Computed values

| crystal | symmetry | case | theory | average volume per atom [Å³/atom] | measured |
|---|---|---|---|---|---|
| SnSi₃ | P3m1 | ε_biax = +1% in the (0001) plane | PBEsol | 23.6 | - |
| delta-TiH2 | Fm-3m | - | PBE | 7.2 | volume = 7.25 Å³/atom (diffraction) |
| rhombohedral Bi | R3̄m | under an applied pressure of 2 GPa | LDA | 32.4 | Bi (R-3m) at ambient pressure: volume = 34.99 Å³/atom (4 K, diffraction) |
| KN3 | R-3m | - | PBEsol | 20.2 | KN3 (I4/mcm): volume = 16.62 Å³/atom (diffraction) |